Crystal & Space group & Case & Functional & Remark & Result & measured \\
\hline
alpha-GeSe & Pnma & sheet, 4 layers & HSE06@PBE & - & electron affinity 3.52 eV & GeSe (Pnma): electron affinity = 4.27 eV (ionisation energy less the band gap) \\
SrFe$_2$As$_2$ (Sr-122) & #139 & (101) slab, slab thickness = 7.4 Å & GGA-PBE & doubtful & density of states within about 0.2 eV of the Fermi energy 0.854 states/eV per atom & - \\
Sc$_2$O$_3$ (scandia) & #12 & (100) slab, slab thickness = 16.9 Å & r²SCAN & - & average nearest-neighbor distance ⟨d$_{NN}$⟩ 2.038 angstrom; distance between the top and bottom atomic planes of the slab 15.58 angstrom; minimum interatomic distance 1.990 angstrom & - \\
GeMoSi$_3$W & #38 & (010) slab, slab thickness = 9.1 Å & r2SCAN+rVV10 & - & density of states within about 0.2 eV of the Fermi energy 0.437 states/eV per atom & - \\
AlBP$_2$ & #115 & - & GGA-PBEsol & - & mean atomic volume 15.7 Å3/atom & - \\
Ge$_2$HfO$_8$Zr & #82 & neutral Zr antisite on the Ge site (Zr$_{\mathrm{Ge}}$) (site 1 of 2), 24-atom host supercell, chemical potentials taken from the elemental phases & GGA-PBE & doubtful: it includes the strain energy of another functional's geometry & energy of formation -4.77 eV & - \\
Bi$_2$MnSe$_2$Te$_2$ & #166 & - & DFT-LDA & - & highest spin moment of any atom 4.174 Bohr magnetons; directionally averaged hole effective mass (harmonic mean) 0.213 mₑ; VRH shear modulus G 26.53 GPa; Young's modulus (Voigt–Reuss–Hill average) 67.16 GPa; C$_{11}$ 90.33 GPa; C$_{12}$ 32.36 GPa & - \\
CaMg$_2$ & #194 & - & GGA-PBE & - & lattice constant a 6.241 angstrom; lattice parameter c 10.07 angstrom; density 1.735 g/cm^3; average nearest-neighbor distance ⟨d$_{NN}$⟩ 3.255 angstrom; average distance between Ca and its 16 nearest neighbours 3.682 angstrom & a = 6.23, c = 10.12 Å (C14) \\
GeSi$_5$ & #12 & - & PET-OMAD-S (machine-learned potential) & - & K$_0$ 84 GPa & - \\
AlAs$_2$B & #160 & (11$\bar{2}$0) slab, slab thickness = 7.4 Å & GGA-PBE & - & electron affinity 4.39 eV & - \\
KLaO$_3$Pd & #12 & - & GGA-PBE & - & minimum interatomic distance 2.019 angstrom & - \\
C$_2$Ge$_3$Si$_5$ & #44 & - & GGA-PBEsol & - & density of states within about 0.2 eV of the Fermi energy 0.106 states/eV per atom & - \\
W3MoS6Se2 & Cm & - & DFT-LDA & - & electron band mass 0.56 mₑ & - \\
zinc-blende germanium carbide & - & neutral C monovacancy (V$_{\mathrm{C}}$), calculated in a cell of 32 atoms & r²SCAN & doubtful & net spin magnetic moment per cell 2.001 Bohr magnetons & - \\
MnP-type platinum monogermanide & - & (001) slab, slab thickness = 9.3 Å & GGA-PBE & - & average nearest-neighbor distance ⟨d$_{NN}$⟩ 2.510 angstrom; distance between the top and bottom atomic planes of the slab 8.438 angstrom; minimum interatomic distance 2.473 angstrom & - \\
HfSiO4 & Cmmm & neutral H interstitial, 24-atom cell & r2SCAN+rVV10 & - & computed largest energy gap near the Fermi level 2.687 eV; computed HOMO-LUMO gap 0.000 eV & undoped HfSiO4 (amorphous): band gap = 6.0 eV \\